Formula; Space group; Case; experimental value; Functional; Remark; Computed bandgap [eV]
FePt2Ni6(001) surface; C2/m, no. 12; 14.4 Å film; -; HSE06; -; 0.00
BaPt4Si4; -; (100) film, about 13 Å thick (on the ordered crystal's own axes), with Cu for the outermost Pt; -; HISS+SOC; -; 0.00
AgGaSTe(010) surface; Cc, no. 9; 8.4 Å film; -; HISS; -; 2.61
Tl2HgSnS4; C2, no. 5; -; -; LDA; -; 1.39
α-LiBi(110) surface; -; 21.3 Å film; bulk LiBi (P4/mmm): band gap = 0 eV (a metal, no gap); PBEsol; -; 0.00
AlB2-type TiB2; P6/mmm; (10-11) surface, 8.1 Å film; bulk TiB2 (P6/mmm): band gap = 0 eV (a metal, no gap); HSE06; -; 0.00
TiMo(010) surface; Pmmn, no. 59; 14.1 Å film; -; r2SCAN; -; 0.00
LaCoN3(100) surface; P-1, no. 2; 16.2 Å film; -; mTASK; -; 0.68
CoGa2(100) surface; I4/mmm, no. 139; 4.0 Å film; -; r2SCAN; -; 0.00
Mg2RhNiSb2(010) surface; Ibam, no. 72; 6.2 Å film; -; PBEsol; -; 0.00
KTlCu2Cl4(100) surface; I222, no. 23; 11.0 Å film; -; HSE06; -; 3.77
Ba2Sr6Ca(100) surface; C2/m, no. 12; 12.6 Å film; -; HSEsol; -; 0.00
Ti2CSb(11-20) surface; R-3m, no. 166; 9.6 Å film; -; SCAN+rVV10; -; 0.00
TaTiV2Si2; P4mm, no. 99; -; -; PBEsol; -; 0.00
AlGa3Te10; Cm, no. 8; -; -; TM; -; 0.87
MgCd3Hf4Pt6; Pm, no. 6; -; -; r2SCAN; -; 0.00
Rb2CuTaS4; Fddd; (100) surface, 6.9 Å film; -; PBEsol; -; 0.00
Hg2ZnS3(100) surface; Cmc2_1, no. 36; 12.1 Å film; -; HISS; -; 2.35
AuGa(11-20) surface; P6_3/mmc, no. 194; 7.7 Å film; bulk AuGa (B31): band gap = 0 eV (a metal, no gap); HSE06; -; 0.00
Ca6HfS8; Fm-3m, no. 225; -; -; HSE06; -; 3.31
Mo2VO6(001) surface; P4_2/mnm, no. 136; 16.6 Å film; -; r2SCAN; doubtful; 0.00
Zr3Co2Cu3(10-10) surface; P-62m, no. 189; 11.3 Å film; -; LDA; -; 0.00
BaCu2In(11-20) surface; R-3m, no. 166; 6.7 Å film; -; HSE06; -; 0.00
Ni2Cu; C2/c; (001) surface, 4.0 Å film; -; HSE06; -; 0.00
ZnAs2(001) surface; P4_32_12, no. 96; 4.8 Å film; bulk ZnAs2 (monoclinic, P21/c): band gap = 1.05 eV (exciton optical spectroscopy); PBEsol; -; 1.25
Ge8S3Se3Te2; Cm, no. 8; -; -; HISS; -; 1.50
Ti5NbIr6(001) surface; Immm, no. 71; 12.2 Å film; -; HSE06; -; 0.00
Ru(11-20) surface; R-3m, no. 166; 6.7 Å film; bulk Ru (phase not stated): band gap = 0 eV (a metal, no gap); LDA; -; 0.00
Zr3TiS8; R-3m; sheet, 3 layers; -; GW (G₀W₀@r²SCAN); -; 1.74
Ca3InO; P63/mmc; (11-20) surface, 13.7 Å film; -; r2SCAN; -; 0.00
scheelite-type ZrGeO4; -; -; -; HSE06; -; 5.85
Ta6Mo; I4/mmm, no. 139; -; -; HSE06; -; 0.00